DFT results

We ran a test of r²SCAN's magnetic order (no splitting calculated) on Cu2SiO4 (I41/amd) and found that its HSE06-calculated average altermagnetic (AM) splitting of opposite-spin bands is 0.000 eV.
We ran r²SCAN on YbMgSn (P-62m) and found that its average volume per atom is 26 Å³ per atom.
We ran HSE06 on Pd2SeS2Cl (C2/m) and found that its calculated energy band gap is 1.1 eV.
We ran r²SCAN on Cs5Rb3Pt4 (Pm) and found that its ΔE_f is -0.1 eV atom⁻¹.
We ran r²SCAN on Zr5ZnGa2 (I4/mcm) and found that its average volume per atom is 20 Å³ per atom.
We ran HSE06, on r²SCAN+rVV10's cells on LiZnN (F-43m) and found that its ΔE_g (HSE06) at 1% in-plane tensile strain is -128 meV.
When FeSi-type PdAl is calculated with r²SCAN, the density ρ is 7.70 g/cm3, the E_compound − E_competing phases is -92 meV atom⁻¹, the cohesive energy is 4.77 eV atom⁻¹ and the DOS at the Fermi level is 0.25 per eV per atom. Experimentally, PdAl (rhombohedral, R-3) has a density of 7.75 g/cm³ (298 K, X-ray density, X-ray diffraction).
We ran HSEsol on CdZn4Te5 (I-4) and found that its ΔE_f is -0.6 eV atom⁻¹.
We ran r²SCAN+rVV10 on Cs3Sc2Cl9 (R3m) and found that its average volume per atom is 30 Å³ per atom. In experiments on Cs3Sc2Cl9 (R-3c), the volume is 30.19 Å³/atom (diffraction).
When MnPdGe (Ima2) is calculated with r²SCAN, the ΔE_f is -0.4 eV atom⁻¹.
We ran r²SCAN on NaTa2BS2 (P-3m1) and found that its ΔE_f is -1.2 eV atom⁻¹.
We ran r²SCAN+U on K2NaNiF6 (I4/mmm) (remark: the magnetic order is undecided) and found that its largest atom-resolved magnetic moment is 0.90 μ_B, its μ_0M is 0.09 T and its FM stabilisation energy against the most favourable competing order is 0.0 meV per magnetic atom.
We ran r²SCAN+rVV10 on Al(OH)F2 (I41/amd) and found that its calculated energy band gap is 6.2 eV.
When NaTl2SbCl6 (Fm-3m) is calculated with HSEsol, the magnetic moment is 0.0 Bohr magnetons per atom.
When K2ReBr2Cl4 (I4/mmm) (transition: Néel) is calculated with r²SCAN linear response, Monte Carlo, the Néel temperature from linear-response theory is 24 K.
We ran PBE on WBe (Pm-3m) and found that its density ρ is 13.22 g/cm3, its E_compound − E_competing phases is 559 meV atom⁻¹, its cohesive energy is 5.73 eV atom⁻¹ and its DOS at the Fermi level is 0.78 per eV per atom.
When Li4TeO4 (C2/m) is calculated with r²SCAN, the average volume per atom is 12 Å³ per atom.
When WTe2 (P-3m1) (species: O2) is calculated with r²SCAN+rVV10, the −ΔE_rxn for O2 uptake is 6.10 eV per molecule and the first-step O2 uptake by mass is 7.3 %.
When CaCu5-type GdCu5 is calculated with r²SCAN, the shear modulus μ is 45 GPa and the Young's modulus is 120 GPa.
We ran r²SCAN+rVV10 on K3Ba2Pd2Cl11 (I4/mmm) and found that its density ρ is 3.48 g/cm3, its E_compound − E_competing phases is 53 meV atom⁻¹, its cohesive energy is 3.68 eV atom⁻¹ and its DOS at the Fermi level is 0.10 per eV per atom.
We ran DD-RSH-CAM with spin-orbit coupling on cubic BaF2 (Fm-3m) and found that its calculated energy band gap is 12.4 eV. As measured, it has a band gap of 10.59 eV (fluorite, low temperature).
When Li2MnVO4 (Imma) is calculated with r²SCAN+rVV10, the average volume per atom is 9 Å³ per atom.
When CrV2I6 (C2/m) is calculated with r²SCAN+U+rVV10, the average volume per atom is 33 Å³ per atom.
We ran HSE06 on KSrAs (P-62m) and found that its calculated energy band gap is 1.0 eV.
When Mn2O3(OH) (Pmn21) is calculated with r²SCAN+rVV10, the largest atom-resolved magnetic moment is 3.15 μ_B, the μ_0M is 0.07 T, the abs(P(E_F)) is 39 % and the FM stabilisation energy against the most favourable competing order is -15 meV per magnetic atom.
We ran PBE on LaAuAs (P63/mmc) and found that its density ρ is 9.40 g/cm3, its E_compound − E_competing phases is 78 meV atom⁻¹, its cohesive energy is 4.39 eV atom⁻¹ and its DOS at the Fermi level is 1.01 per eV per atom.
We ran HSE06 on KMnO2 (I-42d) and found that its calculated minimum direct energy gap is 2.66 eV.
We ran r²SCAN+rVV10 on TiMnRh4Al2 (P4/mmm) and found that its average volume per atom is 14 Å³ per atom.
We ran PBE on Zr5B4Cl (P-3m1) and found that its ΔE_f is -0.9 eV atom⁻¹.
We ran r²SCAN on AgIO3 (P21/c) and found that its average volume per atom is 16 Å³ per atom. Experiment gives AgIO3 (Pca21) a volume of 15.94 Å³/atom (diffraction).
We ran r²SCAN on LaNi2Si2 (I4/mmm) and found that its shear modulus μ is 64 GPa and its Young's modulus is 164 GPa.
We ran r²SCAN+rVV10 on BaTiO3 (Amm2) and found that its ΔE_f is -3.5 eV atom⁻¹. In experiments on BaTiO3 (P4mm), the formation enthalpy is -1659.8 kJ/mol (298 K).